DFT results

formula & space group & case & measured & theory & remark & result \\
\hline
Ga2SiS5 & P21/c & - & - & r2SCAN+rVV10 & - & net spin moment 0.00 μB/atom \\
cubic perovskite SrFeO3 & Pm-3m & - & bulk modulus = 146 GPa & r2SCAN & - & bulk modulus B$_0$ 156 GPa \\
BiInWSe$_5$ & P1, no. 1 & - & - & r2SCAN+rVV10 & - & average volume per atom 25.4 Å^3/atom \\
FeMo3O6 & Pc & - & - & r2SCANh & - & heat of formation -1.83 eV/atom \\
dimolybdenum trioxide (Mo$_2$O$_3$) & R$\bar{3}$c, no. 167 & - & - & r2SCAN & - & average volume per atom 10.5 Å^3/atom \\
Ir$_2$WTe$_6$ & P2$_1$/m, no. 11 & - & - & r2SCAN+rVV10 & - & average volume per atom 25.2 Å^3/atom \\
Co$_4$Rh$_5$Pt & Amm2, no. 38 & - & - & r2SCAN & - & shear modulus μ 90 GPa; Young modulus 239 GPa \\
HgReO$_3$ & Pm$\bar{3}$m, no. 221 & - & - & r2SCAN+rVV10 & - & net spin moment 0.00 μB/atom \\
Ga$_5$Si & P2/m, no. 10 & - & - & r2SCAN & - & average volume per atom 19.5 Å^3/atom \\
Ru$_2$WO$_7$ & Pc, no. 7 & - & - & r2SCAN+rVV10 & - & average volume per atom 10.9 Å^3/atom \\
Ta3Al3Bi4 & C2/m & - & - & r2SCAN+rVV10 & - & ρ 10.09 g/cc; energy above the convex hull of competing phases 104 meV per atom; atomization energy per atom 4.73 eV/atom; Fermi-level density of states 0.38 per eV per atom \\
BaSr$_2$Tc$_3$O$_9$ & I4/mmm, no. 139 & - & - & HSEsol & - & net spin moment 0.00 μB/atom \\
Ag$_2$ZnSiS$_4$ & Pc, no. 7 & - & optical gap = 3.28 eV (at an unstated temperature, by diffuse reflectance spectroscopy) & HSE06 with spin-orbit coupling & - & calculated bandgap 2.96 eV \\
Ti2O3 & Fddd & - & - & r2SCAN & the magnetic order is undecided & maximum local moment m$_{max}$ 0.37 μ_B; J$_s$ 0.15 T; absolute spin polarisation at the Fermi level 12 %; energy by which FM order is favored over the best competing order 1 meV per magnetic atom \\
Mg2CrH8 & I-42m & - & - & r2SCAN & - & ρ 2.19 g/cc; energy above the convex hull of competing phases 10 meV per atom; atomization energy per atom 2.47 eV/atom \\
alpha-strontium manganese trioxide & P6$_3$/mmc, no. 194 & - & - & r2SCAN+U & - & heat of formation -2.55 eV/atom \\
ScRhSn$_2$ & Pbam, no. 55 & treated as non-magnetic & - & r2SCAN & - & heat of formation -0.65 eV/atom \\
V$_2$SiO$_4$ & Fd$\bar{3}$m, no. 227 & - & - & HSE06 & - & net spin moment 0.00 μB/atom \\
Co$_4$Ni$_4$Pt & I4/mmm, no. 139 & - & - & r2SCAN & - & heat of formation -0.03 eV/atom \\
Y$_2$Mo$_2$O$_7$ & I4$_1$/a, no. 88 & - & - & r2SCAN+U & - & shear modulus μ 92 GPa; Young modulus 239 GPa \\
Cu2ThO4 & P42/nnm & - & - & r2SCAN+U & - & maximum local moment m$_{max}$ 0.64 μ_B; J$_s$ 0.00 T; energy by which FM order is favored over the best competing order -4 meV per magnetic atom \\
Rb$_2$CrSe$_2$ & Immm, no. 71 & - & - & HSE06 & - & calculated bandgap 2.64 eV \\
Cd3IrO6 & R3 & - & - & LDA+U, by the generalised Bloch theorem & - & pitch length of the magnetic spiral calculated with the generalized Bloch theorem 16 angstrom \\
As$_9$F & P3, no. 143 & - & - & HSE06 & - & calculated smallest direct band-gap energy E$_g$,dir 2.30 eV \\